Relaxed structures from a DFT study of interstitial Ag in Y3Al5O12 (Ia-3d)

They can include metastable forms and reference structures, such as a clean host or a free molecule. Learned potentials proposed many of the starting structures, and made any amorphous part.

A periodic cell (AgAl20O48Y12, charge +5), relaxed in DD-RSH-CAM:
81
Lattice="6.0052 6.0052 -6.0052 6.0052 6.0052 6.0052 6.0052 -6.0052 -6.0052" pbc="T T T"
O 11.578 0.784 -10.175
Al 10.849 -0.758 -9.712
O 13.185 2.224 -8.569
O 9.319 1.36 -8.329
Ag 11.284 1.502 -8.273
Al 12.721 3.768 -7.844
O 8.401 3.398 -7.243
O 7.798 -0.364 -6.575
O 6.589 -4.196 -6.429
O 11.334 1.644 -6.312
O 12.684 4.284 -6.249
Al 9.034 -1.508 -6.032
Al 9.038 4.51 -6.028
Y 8.923 1.502 -5.917
Y 14.95 4.504 -5.937
Al 12.001 6.035 -5.926
O 6.599 1.833 -5.649
O 10.247 -0.394 -5.394
O 7.792 5.668 -5.431
O 13.821 6.419 -5.386
O 5.418 4.409 -5.212
O 8.438 -2.665 -4.786
O 14.399 2.589 -4.809
O 9.58 3.367 -4.792
Y 6.08 -2.897 -4.697
Y 12.007 3.038 -4.534
Al 6.097 2.941 -4.44
O 6.307 -0.586 -4.252
O 12.371 0.565 -4.163
O 11.69 5.405 -4.188
O 15.261 4.724 -3.67
O 8.655 1.171 -3.594
O 9.435 7.199 -3.583
O 13.174 8.442 -3.361
O 4.827 2.446 -3.341
O 7.257 3.589 -3.3
Al 7.446 0.064 -3.092
Y 4.458 0.169 -3.096
Y 7.704 5.899 -3.072
Y 10.53 0.026 -3.022
Al 9.071 2.989 -2.978
Al 14.938 2.972 -2.989
Al 10.59 6.002 -2.983
Y 13.544 5.969 -2.994
O 10.806 2.359 -2.682
O 13.199 3.601 -2.679
O 5.086 -2.488 -2.577
O 8.222 -1.402 -2.412
O 2.614 1.226 -2.393
O 9.451 4.786 -2.405
O 5.582 5.492 -2.076
O 6.348 0.554 -1.821
O 11.692 6.648 -1.794
Al 11.994 3.006 -1.579
Y 6.103 2.834 -1.452
Y 12.034 8.98 -1.52
O 8.476 2.614 -1.202
O 3.608 3.369 -1.238
O 9.582 8.7 -1.232
O 4.244 -0.366 -0.601
O 10.243 0.309 -0.57
O 7.747 6.322 -0.604
O 11.416 4.221 -0.439
Al 11.988 6.019 -0.059
Y 3.054 1.502 -0.047
Al 9.057 1.508 0.042
Y 9.041 4.506 -0.033
Al 8.97 7.5 -0.045
Al 6.066 5.913 0.176
O 6.582 4.176 0.322
O 5.4 1.776 0.392
O 10.213 6.394 0.536
O 9.614 2.688 1.263
Al 5.971 3.009 1.492
O 8.689 4.832 2.428
O 4.79 3.654 2.645
Al 3.161 2.935 2.922
Al 8.835 3.095 2.944
Al 7.519 5.999 3.039
O 6.367 5.354 4.221
Al 6.09 6.072 5.851

A periodic cell (AgAl20O48Y12, charge +4, net moment 1 μB), relaxed in DD-RSH-CAM with forces of up to 0.17 eV/Å left:
81
Lattice="6.0052 6.0052 -6.0052 6.0052 6.0052 6.0052 6.0052 -6.0052 -6.0052" pbc="T T T"
O 11.749 0.584 -10.272
O 9.413 -1.245 -9.216
Al 10.551 0.077 -9.196
Al 8.988 2.996 -8.975
O 9.485 1.259 -8.519
O 13.248 2.189 -8.317
Al 11.919 3.056 -7.406
O 8.467 3.311 -7.164
Al 9.893 -0.952 -7.088
O 8.193 -0.263 -6.872
O 9.408 -2.591 -6.805
O 6.599 -4.266 -6.398
O 11.432 1.827 -6.289
O 12.626 4.22 -6.336
Y 15.014 4.464 -6.097
Al 9.037 4.475 -5.975
Al 6.047 5.953 -6.039
Al 12.026 5.944 -5.949
Y 9.038 1.562 -5.837
O 6.545 1.733 -5.576
Ag 8.084 -1.662 -5.545
O 10.351 -0.302 -5.498
O 7.824 5.593 -5.39
O 13.848 6.307 -5.386
O 14.465 2.662 -4.784
O 9.628 3.396 -4.723
Y 5.771 -3.191 -4.564
O 8.069 -3.126 -4.352
O 6.707 -0.693 -4.428
Al 5.964 2.981 -4.443
Y 12.027 3.029 -4.447
O 11.672 5.371 -4.17
O 12.454 0.583 -4.145
O 8.71 1.16 -3.571
O 9.419 7.095 -3.494
O 7.237 3.545 -3.343
O 13.231 8.402 -3.341
O 4.783 2.418 -3.221
Y 13.522 6.069 -3.064
Al 7.606 -0.065 -2.985
Y 10.574 -0.036 -2.988
Al 9.073 2.963 -2.959
Y 7.567 5.837 -3.042
Y 4.476 -0.015 -2.909
Al 10.552 5.898 -2.927
Al 9.175 8.866 -2.868
O 4.883 -2.372 -2.672
O 10.818 2.368 -2.623
O 13.248 3.541 -2.612
O 8.69 -1.316 -2.4
O 2.68 1.186 -2.344
O 9.392 4.722 -2.318
O 6.413 0.498 -1.85
O 5.478 5.38 -1.809
O 11.692 6.536 -1.742
Y 6.213 2.789 -1.472
Al 12.028 2.955 -1.504
Y 12.075 8.998 -1.457
O 8.434 2.566 -1.204
O 9.684 8.562 -1.15
O 4.244 -0.405 -0.571
O 10.236 0.311 -0.586
O 7.791 6.377 -0.591
O 11.47 4.197 -0.344
Al 9.025 1.438 -0.008
Y 8.958 4.459 0.037
Al 11.82 6.072 0
Y 3.039 1.409 0.125
Al 6.115 6.077 0.133
Al 9.01 7.479 0.056
O 6.632 4.179 0.338
O 5.466 1.726 0.372
O 11.402 10.201 0.429
O 10.185 6.32 0.698
O 9.565 2.604 1.196
Al 6.026 2.976 1.502
O 8.668 4.761 2.474
O 4.802 3.529 2.633
Al 8.945 8.919 2.97
Al 7.544 5.971 3.077
O 6.394 5.333 4.24

A periodic cell (AgAl20O48Y12, charge +3), relaxed in DD-RSH-CAM with forces of up to 0.12 eV/Å left:
81
Lattice="6.0052 6.0052 -6.0052 6.0052 6.0052 6.0052 6.0052 -6.0052 -6.0052" pbc="T T T"
O 11.772 0.559 -10.296
O 9.39 -1.227 -9.341
Al 10.555 0.063 -9.256
Al 9.03 2.992 -8.96
O 9.515 1.225 -8.504
O 13.187 2.247 -8.484
Al 12.009 2.979 -7.437
O 8.462 3.301 -7.158
Al 9.884 -0.887 -7.14
O 9.423 -2.566 -6.968
O 8.177 -0.208 -6.926
O 6.603 -4.264 -6.39
O 11.446 1.805 -6.264
O 12.635 4.197 -6.331
Y 15.005 4.448 -6.053
Al 9.044 4.474 -5.975
Al 6.072 5.948 -6.036
Al 12.028 5.933 -5.974
Y 9.038 1.572 -5.819
Ag 8.104 -1.641 -5.645
O 6.549 1.722 -5.565
O 10.325 -0.314 -5.521
O 7.842 5.601 -5.407
O 13.84 6.321 -5.4
O 14.445 2.634 -4.748
O 9.63 3.4 -4.715
O 8.216 -3.09 -4.515
Y 5.91 -3.211 -4.432
O 6.74 -0.71 -4.427
Al 5.978 2.979 -4.433
Y 12.018 3.026 -4.44
O 11.662 5.382 -4.177
O 12.422 0.569 -4.115
O 8.715 1.163 -3.555
O 9.405 7.105 -3.491
O 7.244 3.542 -3.33
O 13.235 8.403 -3.343
O 4.784 2.425 -3.22
Y 13.507 6.093 -3.088
Al 7.603 -0.062 -2.983
Y 7.559 5.954 -2.952
Y 10.562 -0.056 -2.946
Y 4.477 -0.035 -2.902
Al 9.061 2.984 -2.944
Al 10.536 5.908 -2.933
Al 9.025 8.856 -2.849
O 4.847 -2.374 -2.621
O 10.806 2.383 -2.598
O 13.231 3.551 -2.596
O 8.674 -1.305 -2.384
O 2.677 1.172 -2.337
O 9.387 4.736 -2.303
O 5.469 5.368 -1.852
O 6.406 0.5 -1.848
O 11.675 6.545 -1.744
Y 6.202 2.821 -1.465
Al 12.012 2.966 -1.473
Y 12.043 8.979 -1.458
O 8.434 2.573 -1.177
O 9.632 8.558 -1.134
O 4.254 -0.414 -0.579
O 10.24 0.292 -0.579
O 7.801 6.312 -0.522
O 11.485 4.211 -0.315
Al 9.049 1.439 0.006
Al 11.821 6.063 0.001
Y 3.049 1.408 0.073
Y 8.987 4.439 0.066
Al 8.989 7.466 0.076
Al 6.11 6.063 0.163
O 5.451 1.731 0.369
O 6.597 4.178 0.36
O 11.414 10.184 0.424
O 10.192 6.323 0.714
O 9.62 2.58 1.223
Al 5.991 2.975 1.522
O 8.662 4.756 2.47
O 4.779 3.523 2.673
Al 8.945 8.935 3.013
Al 7.537 5.96 3.082
O 6.398 5.321 4.249

A periodic cell (AgAl20O48Y12, charge +2, net moment 1 μB), relaxed in DD-RSH-CAM:
81
Lattice="6.0052 6.0052 -6.0052 6.0052 6.0052 6.0052 6.0052 -6.0052 -6.0052" pbc="T T T"
O 11.7 0.603 -10.327
Al 11.037 -0.967 -9.941
O 13.234 2.438 -8.677
O 8.952 1.483 -8.193
Ag 10.525 0.421 -7.991
Al 12.034 3.044 -7.537
O 8.296 3.542 -7.138
O 7.789 -0.393 -6.582
O 11.502 1.737 -6.459
O 6.641 -4.123 -6.409
O 12.591 4.225 -6.379
Al 6.126 -5.837 -6.093
Y 14.851 4.501 -6.112
Al 9.032 -1.475 -6.024
Al 9.035 4.579 -5.963
Y 8.831 1.585 -5.899
O 6.586 1.719 -5.738
O 10.285 -0.305 -5.549
O 5.458 4.18 -5.399
O 7.851 5.75 -5.384
O 13.791 6.399 -5.422
O 8.464 -2.595 -4.796
O 14.412 2.654 -4.812
O 9.679 3.388 -4.814
Y 5.978 -2.964 -4.521
Al 6.092 2.761 -4.495
Y 11.996 3.058 -4.5
O 6.35 -0.591 -4.217
O 11.655 5.427 -4.239
O 12.38 0.646 -4.11
O 15.367 4.807 -3.664
O 8.687 1.146 -3.611
O 9.459 7.288 -3.598
O 7.339 3.338 -3.472
O 4.81 2.413 -3.371
O 13.156 8.545 -3.389
Al 9.045 -2.953 -3.035
Y 4.505 0.003 -2.992
Al 7.505 -0.021 -3.023
Al 9.062 3.005 -3.001
Al 14.987 2.991 -2.996
Al 10.541 6.024 -3.024
Y 13.511 6.032 -3.033
Y 7.621 6.159 -3.024
Y 10.498 0.03 -2.926
O 13.219 3.638 -2.679
O 4.768 -2.416 -2.616
O 10.813 2.434 -2.636
O 8.628 -1.208 -2.391
O 2.657 1.242 -2.387
O 9.363 4.838 -2.446
O 5.857 4.98 -2.344
O 6.391 0.585 -1.805
O 11.671 6.589 -1.824
Y 6.137 2.91 -1.524
Al 12.024 3.065 -1.528
Y 12.02 9.031 -1.535
O 3.602 3.416 -1.25
O 8.477 2.635 -1.198
O 9.624 8.671 -1.213
O 4.24 -0.318 -0.594
O 10.239 0.329 -0.552
O 7.781 6.389 -0.574
O 11.387 4.222 -0.379
Al 12 5.963 -0.052
Al 5.995 0.039 0.004
Al 9.041 1.507 0.043
Y 3.077 1.576 -0.013
Y 9.03 4.512 -0.018
Al 9.032 7.526 -0.001
Al 6.136 6.047 0.246
O 6.588 4.272 0.325
O 5.426 1.838 0.352
O 10.224 6.377 0.57
O 9.589 2.664 1.251
Al 5.963 3.082 1.473
O 8.632 4.856 2.415
O 4.789 3.706 2.632
Al 8.918 3.134 3.032
Al 7.527 6.041 3.076
O 6.372 5.447 4.264

A periodic cell (AgAl20O48Y12, charge +1), relaxed in DD-RSH-CAM with forces of up to 0.17 eV/Å left:
81
Lattice="6.0052 6.0052 -6.0052 6.0052 6.0052 6.0052 6.0052 -6.0052 -6.0052" pbc="T T T"
O 11.705 0.651 -10.372
Al 10.928 -0.852 -9.936
O 13.235 2.43 -8.661
O 8.925 1.463 -8.218
Ag 10.693 0.519 -7.899
Al 12.049 3.047 -7.504
O 8.304 3.546 -7.134
O 7.787 -0.389 -6.554
O 6.65 -4.14 -6.425
O 12.604 4.266 -6.381
O 11.587 1.832 -6.301
Al 6.12 -5.859 -6.092
Y 14.844 4.491 -6.104
Al 9.05 -1.463 -6.025
Al 9.046 4.58 -5.96
Y 8.838 1.582 -5.936
O 6.567 1.746 -5.728
O 10.287 -0.301 -5.473
O 5.447 4.242 -5.376
O 7.855 5.742 -5.386
O 13.789 6.419 -5.426
O 8.466 -2.6 -4.805
O 14.378 2.601 -4.828
O 9.679 3.395 -4.811
Y 5.973 -2.99 -4.51
Al 6.075 2.819 -4.49
Y 11.995 3.089 -4.486
O 6.344 -0.587 -4.213
O 11.664 5.445 -4.233
O 12.397 0.619 -4.079
O 15.286 4.733 -3.785
O 8.701 1.139 -3.608
O 9.448 7.278 -3.595
O 7.364 3.307 -3.48
O 4.797 2.367 -3.389
O 13.135 8.579 -3.408
Al 9.035 -2.965 -3.035
Y 4.511 -0.001 -2.99
Al 7.509 -0.014 -3.027
Y 10.497 0.016 -2.953
Al 9.067 2.987 -3.009
Al 14.983 2.979 -3.026
Al 10.545 6.028 -3.019
Y 13.564 6.03 -3.01
Y 7.596 6.112 -3.041
O 13.226 3.628 -2.661
O 4.78 -2.427 -2.597
O 10.815 2.432 -2.631
O 5.835 4.903 -2.465
O 8.621 -1.216 -2.403
O 2.658 1.229 -2.378
O 9.372 4.832 -2.446
O 6.394 0.592 -1.81
O 11.679 6.589 -1.817
Y 6.124 2.919 -1.549
Al 12.028 3.057 -1.522
Y 12.025 9.021 -1.545
O 3.602 3.422 -1.26
O 8.477 2.64 -1.2
O 9.626 8.664 -1.211
O 4.247 -0.314 -0.593
O 10.226 0.329 -0.565
O 7.775 6.364 -0.592
O 11.39 4.213 -0.37
Al 6.005 0.056 0.007
Al 9.039 1.509 0.033
Y 3.068 1.576 -0.022
Y 9.023 4.504 -0.019
Al 12.001 5.966 -0.041
Al 9.019 7.506 -0.018
O 5.411 1.85 0.341
O 6.57 4.286 0.307
Al 6.136 6.078 0.27
O 10.216 6.361 0.557
O 9.591 2.664 1.245
Al 5.947 3.097 1.456
O 8.646 4.845 2.423
O 4.774 3.695 2.63
Al 8.913 3.099 3.039
Al 7.534 6.016 3.095
O 6.367 5.42 4.271

A periodic cell (AgAl20O48Y12, net moment 1 μB), relaxed in DD-RSH-CAM with forces of up to 0.14 eV/Å left:
81
Lattice="6.0052 6.0052 -6.0052 6.0052 6.0052 6.0052 6.0052 -6.0052 -6.0052" pbc="T T T"
O 11.633 0.119 -10.149
Ag 10.567 1.872 -9.4
Al 10.526 -0.489 -8.867
O 13.342 2.376 -8.678
O 9.373 0.559 -8.043
Al 12.168 3.053 -7.513
O 8.437 3.397 -7.295
O 7.709 -0.475 -6.487
O 11.5 1.815 -6.416
O 12.705 4.204 -6.294
O 6.598 -4.16 -6.226
Al 9.093 -1.457 -6.059
Y 9.014 1.481 -6.031
Al 9.032 4.507 -6.042
Y 15.011 4.503 -5.971
Al 5.997 5.984 -5.971
Al 12.028 5.987 -5.98
O 6.636 1.833 -5.702
O 10.258 -0.328 -5.406
O 7.828 5.644 -5.449
O 13.781 6.356 -5.39
O 8.603 -2.6 -4.802
O 14.392 2.556 -4.776
O 9.618 3.353 -4.846
Y 6.425 -2.521 -4.514
Al 6.028 3.005 -4.531
Y 12.007 2.981 -4.507
O 6.427 -0.329 -4.255
O 12.358 0.632 -4.199
O 11.652 5.378 -4.207
O 15.311 4.617 -3.691
O 8.688 1.226 -3.613
O 9.427 7.216 -3.613
O 4.833 2.42 -3.369
O 7.245 3.578 -3.422
O 13.085 8.393 -3.304
Al 9.015 3.002 -3.052
Y 10.504 0.014 -2.998
Y 4.544 0.07 -2.993
Al 7.533 0.086 -2.963
Y 7.518 6.014 -3.02
Al 10.524 5.991 -3.026
Al 9.082 8.99 -2.985
Y 13.511 5.866 -2.933
O 5.307 -1.951 -2.641
O 10.797 2.408 -2.621
O 13.189 3.55 -2.593
O 8.616 -1.195 -2.432
O 9.374 4.793 -2.45
O 2.643 1.251 -2.337
O 11.639 6.578 -1.796
O 6.409 0.639 -1.745
O 5.78 5.238 -1.713
Y 6.092 2.968 -1.485
Y 11.926 8.98 -1.479
Al 11.972 2.971 -1.44
O 8.405 2.634 -1.304
O 3.636 3.414 -1.263
O 9.602 8.641 -1.201
O 4.242 -0.35 -0.576
O 7.815 6.362 -0.602
O 10.192 0.403 -0.541
O 11.364 4.228 -0.344
Y 9.039 4.537 -0.106
Y 3.031 1.5 0.002
Al 8.905 1.509 -0.046
Al 6.042 5.996 0.017
Al 11.995 6.088 -0.018
Al 9.001 7.5 0.001
O 11.398 10.166 0.303
O 5.396 1.795 0.372
O 6.606 4.207 0.429
O 10.234 6.401 0.573
O 9.109 2.772 1.131
Al 5.944 3.005 1.503
O 8.612 4.952 2.425
O 4.789 3.634 2.669
Al 8.605 3.265 2.877
Al 7.476 6.122 3.042
Al 8.987 8.943 2.993
O 6.354 5.491 4.232

A periodic cell (AgAl20O48Y12, charge -1), relaxed in HSE06 with forces of up to 0.17 eV/Å left:
81
Lattice="6.0052 6.0052 -6.0052 6.0052 6.0052 6.0052 6.0052 -6.0052 -6.0052" pbc="T T T"
Al 11.997 0.083 -11.801
O 11.693 0.617 -10.071
Al 9.059 -2.849 -8.95
Al 10.559 0.025 -8.879
Al 9.127 2.91 -8.901
Al 15.028 3.04 -8.88
O 13.273 2.449 -8.603
O 9.425 1.213 -8.29
Al 12.075 3.063 -7.467
O 8.453 3.359 -7.124
O 7.833 -0.312 -6.562
O 11.377 1.888 -6.38
O 6.442 -4.174 -6.268
O 12.656 4.271 -6.342
Al 6.105 0.063 -5.999
Al 11.956 0.158 -6.007
Y 15.029 4.546 -5.997
Al 9.019 4.569 -5.978
Al 9.013 -1.449 -5.939
Y 9.013 1.57 -5.894
O 6.711 1.873 -5.581
O 10.201 -0.311 -5.362
O 7.815 5.734 -5.374
O 13.844 6.418 -5.397
O 8.415 -2.592 -4.73
O 14.375 2.893 -4.727
O 9.612 3.454 -4.713
Al 6.059 3.07 -4.473
Y 6.042 -2.918 -4.434
Y 12.025 3.07 -4.445
O 12.13 0.775 -4.253
O 6.394 -0.552 -4.177
O 11.676 5.474 -4.186
O 8.626 1.291 -3.513
O 15.44 4.875 -3.525
O 9.418 7.234 -3.495
O 4.816 2.49 -3.355
O 7.233 3.686 -3.302
O 13.264 8.356 -3.297
Y 4.349 0.054 -3.102
Y 13.553 6.062 -2.989
Al 7.483 0.059 -2.948
Y 10.509 0.081 -2.929
Al 9.021 3.08 -2.929
Al 10.575 6.032 -2.917
Y 7.561 6.06 -2.882
O 4.875 -2.393 -2.588
O 10.78 2.474 -2.555
O 13.19 3.754 -2.542
O 8.642 -1.151 -2.351
O 9.43 4.839 -2.323
O 6.351 0.684 -1.76
O 11.762 6.664 -1.798
O 5.66 5.376 -1.674
Y 6.019 3.026 -1.484
Y 12.045 9.031 -1.452
Al 11.98 3.085 -1.43
O 8.38 2.746 -1.11
O 3.716 3.453 -1.106
O 9.588 8.681 -1.095
O 7.746 6.462 -0.709
O 10.272 0.387 -0.568
O 4.28 -0.331 -0.496
O 11.445 4.285 -0.292
Al 6.06 0.02 0.001
Al 9.056 1.56 0.027
Y 9.137 4.65 0.11
Al 8.954 7.514 0.216
Y 3.265 1.577 0.268
O 5.513 1.871 0.407
O 10.448 6.5 0.401
O 11.485 10.302 0.392
O 6.701 4.426 0.786
O 9.74 2.586 1.249
Al 6.05 2.994 1.624
O 8.557 6.466 1.583
Al 7.314 5.476 2.292
O 8.777 4.497 2.522
O 4.76 3.529 2.679
O 6.409 5.223 3.875
Ag 7.892 7.113 4.014

A periodic cell (AgAl20O48Y12, charge -1), relaxed in DD-RSH-CAM:
81
Lattice="6.0052 6.0052 -6.0052 6.0052 6.0052 6.0052 6.0052 -6.0052 -6.0052" pbc="T T T"
Al 11.986 0.093 -11.772
O 11.691 0.609 -10.057
Al 9.073 -2.838 -8.951
Al 10.554 0.029 -8.87
Al 9.127 2.914 -8.899
Al 15.027 3.038 -8.88
O 13.272 2.465 -8.601
O 9.42 1.217 -8.303
Al 12.073 3.066 -7.468
O 8.468 3.37 -7.117
O 7.83 -0.313 -6.543
O 11.389 1.892 -6.381
O 6.41 -4.176 -6.275
O 12.649 4.268 -6.34
Al 6.1 0.065 -6.001
Al 11.947 0.167 -6.007
Y 15.021 4.542 -6.004
Al 9.019 4.575 -5.966
Al 9.014 -1.451 -5.94
Y 9.004 1.573 -5.896
O 6.698 1.883 -5.587
O 10.194 -0.306 -5.378
O 7.811 5.744 -5.389
O 13.842 6.414 -5.41
O 8.422 -2.596 -4.737
O 14.398 2.891 -4.723
O 9.596 3.449 -4.713
Al 6.066 3.08 -4.476
Y 6.044 -2.914 -4.432
Y 12.032 3.069 -4.448
O 12.137 0.765 -4.266
O 6.394 -0.537 -4.178
O 11.684 5.485 -4.178
O 8.624 1.288 -3.503
O 15.434 4.881 -3.5
O 9.416 7.227 -3.484
O 4.826 2.515 -3.357
O 7.236 3.677 -3.299
O 13.259 8.363 -3.292
Y 4.352 0.043 -3.129
Y 13.546 6.063 -2.983
Al 7.482 0.058 -2.948
Y 10.512 0.083 -2.939
Al 9.022 3.081 -2.932
Al 10.576 6.031 -2.918
Y 7.565 6.064 -2.869
O 4.877 -2.411 -2.592
O 10.782 2.483 -2.563
O 13.184 3.733 -2.542
O 8.647 -1.147 -2.366
O 9.432 4.839 -2.332
O 6.348 0.668 -1.76
O 11.76 6.649 -1.797
O 5.659 5.393 -1.671
Y 6.022 3.022 -1.492
Y 12.046 9.041 -1.458
Al 11.97 3.087 -1.43
O 8.398 2.74 -1.113
O 3.715 3.458 -1.104
O 9.569 8.685 -1.095
O 7.747 6.459 -0.696
O 10.267 0.379 -0.554
O 4.283 -0.33 -0.459
O 11.454 4.282 -0.289
Al 6.06 0.013 0.004
Al 9.055 1.553 0.028
Y 9.141 4.643 0.105
Al 8.957 7.51 0.222
Y 3.287 1.581 0.286
O 5.527 1.882 0.405
O 10.445 6.494 0.39
O 11.504 10.31 0.391
O 6.702 4.423 0.8
O 9.726 2.585 1.243
Al 6.051 2.995 1.628
O 8.561 6.456 1.574
Al 7.322 5.472 2.269
O 8.777 4.492 2.527
O 4.757 3.5 2.68
O 6.406 5.212 3.822
Ag 7.879 7.106 4.024

A periodic cell (AgAl20O48Y12, charge +4, atomic moments summing to 0.9 μB), relaxed in r2SCAN with forces of up to 0.17 eV/Å left:
81
Lattice="6.0052 6.0052 -6.0052 6.0052 6.0052 6.0052 6.0052 -6.0052 -6.0052" pbc="T T T"
O 11.758 0.598 -10.29
O 9.429 -1.242 -9.254
Al 10.564 0.088 -9.21
Al 8.993 2.995 -8.969
O 9.488 1.24 -8.469
O 13.278 2.197 -8.36
Al 11.96 3.031 -7.428
O 8.445 3.318 -7.173
Al 9.864 -0.935 -7.126
O 8.157 -0.254 -6.89
O 6.628 -4.259 -6.401
O 11.418 1.802 -6.31
O 12.65 4.207 -6.344
Y 15.029 4.466 -6.061
Al 9.042 4.475 -5.98
Al 12.029 5.941 -5.968
Al 6.059 5.954 -6.049
Y 9.025 1.572 -5.833
O 6.57 1.724 -5.565
Ag 8.074 -1.66 -5.544
O 10.309 -0.331 -5.49
O 7.822 5.588 -5.386
O 13.844 6.31 -5.375
O 14.452 2.653 -4.75
O 9.641 3.402 -4.717
Y 5.79 -3.176 -4.536
Y 12.035 3.015 -4.452
O 8.094 -3.14 -4.35
O 6.648 -0.695 -4.376
Al 5.978 2.98 -4.435
O 12.455 0.592 -4.169
O 11.659 5.356 -4.19
O 8.695 1.163 -3.569
O 9.432 7.105 -3.503
O 13.237 8.393 -3.351
O 7.25 3.559 -3.34
O 4.781 2.399 -3.232
Y 13.504 6.055 -3.082
Al 7.597 -0.063 -2.957
Y 10.569 -0.053 -3.002
Al 9.068 2.961 -2.953
Y 7.577 5.869 -3.032
Y 4.49 -0.018 -2.922
Al 10.554 5.893 -2.93
Al 9.155 8.862 -2.833
O 4.86 -2.375 -2.653
O 10.816 2.351 -2.613
O 13.246 3.583 -2.601
O 8.677 -1.327 -2.381
O 2.673 1.181 -2.33
O 9.402 4.717 -2.297
O 6.415 0.517 -1.81
O 5.493 5.386 -1.799
O 11.688 6.551 -1.743
Y 6.173 2.827 -1.466
Al 12.026 2.962 -1.499
Y 12.069 8.992 -1.459
O 8.415 2.568 -1.202
O 9.709 8.559 -1.126
O 3.445 3.391 -0.905
O 4.252 -0.413 -0.591
O 10.252 0.323 -0.597
O 7.789 6.389 -0.616
O 11.454 4.207 -0.336
Al 9.025 1.438 -0.011
Y 8.963 4.451 0.04
Al 11.828 6.069 0.004
Y 3.048 1.403 0.096
Al 6.095 6.065 0.101
Al 9.007 7.482 0.074
O 6.631 4.203 0.346
O 5.45 1.725 0.381
O 11.398 10.205 0.44
O 10.186 6.324 0.714
O 9.58 2.583 1.218
Al 6.018 2.983 1.502
O 8.666 4.753 2.447
O 4.789 3.547 2.634
Al 8.954 8.926 3.015
Al 7.543 5.969 3.064
O 6.399 5.317 4.232

A periodic cell (AgAl20O48Y12, charge +2, atomic moments summing to 0.9 μB), relaxed in r2SCAN:
81
Lattice="6.0052 6.0052 -6.0052 6.0052 6.0052 6.0052 6.0052 -6.0052 -6.0052" pbc="T T T"
O 11.744 0.594 -10.294
Al 10.509 0.086 -9.24
O 9.49 1.335 -8.629
O 13.157 2.287 -8.461
O 11.42 -0.557 -7.81
Al 11.964 3.03 -7.433
O 8.431 3.365 -7.18
O 8.342 -0.142 -7.055
Al 9.933 -0.99 -6.956
O 6.599 -4.221 -6.401
O 11.373 1.83 -6.276
O 12.618 4.241 -6.33
Al 9.028 4.536 -5.987
Y 15.01 4.505 -6.003
Al 12.005 5.996 -5.971
Al 12.099 0.113 -5.858
Y 9.02 1.614 -5.851
Ag 7.967 -1.475 -5.605
O 6.603 1.765 -5.611
O 10.312 -0.323 -5.377
O 7.822 5.66 -5.403
O 13.813 6.393 -5.415
O 14.379 2.654 -4.762
O 9.619 3.46 -4.718
O 8.206 -3.054 -4.517
Al 6.013 3.026 -4.485
Y 5.91 -3.154 -4.417
Y 12.021 3.067 -4.435
O 6.425 -0.525 -4.246
O 11.649 5.412 -4.182
O 12.418 0.653 -4.139
O 8.663 1.232 -3.57
O 15.397 4.799 -3.604
O 9.406 7.161 -3.483
O 4.809 2.386 -3.364
O 13.216 8.464 -3.379
O 7.226 3.637 -3.341
Y 13.525 6.125 -3.111
Al 2.996 -2.945 -2.996
Al 7.532 0.018 -2.956
Y 10.525 -0.024 -2.97
Al 9.039 3.038 -2.953
Y 7.545 6.014 -2.984
Y 4.493 -0.005 -2.947
Al 10.542 5.961 -2.927
Al 8.99 8.926 -2.867
O 4.801 -2.324 -2.608
O 10.798 2.436 -2.589
O 13.263 3.635 -2.583
O 8.616 -1.245 -2.395
O 2.663 1.219 -2.361
O 9.39 4.785 -2.29
O 6.383 0.592 -1.766
O 11.69 6.594 -1.731
Y 6.106 2.854 -1.501
Al 12.029 3.031 -1.473
Y 12.029 9.026 -1.493
O 8.393 2.621 -1.209
O 3.689 3.335 -1.222
O 9.626 8.622 -1.149
O 4.24 -0.36 -0.593
O 10.235 0.351 -0.601
O 7.751 6.371 -0.583
O 11.505 4.284 -0.31
Al 0.053 -0.009 -0.044
Y 3.028 1.509 0.026
Al 9.032 1.5 -0.019
Y 8.947 4.492 0.033
Al 11.771 6.132 0.05
Al 8.934 7.525 0.034
O 6.563 4.243 0.333
O 5.41 1.777 0.4
O 11.429 10.229 0.377
O 10.119 6.386 0.667
O 9.623 2.667 1.17
Al 5.961 3.038 1.506
O 8.631 4.804 2.414
O 4.75 3.598 2.663
Al 9.002 8.982 2.988
Al 7.529 6.021 3.058
O 6.389 5.368 4.223
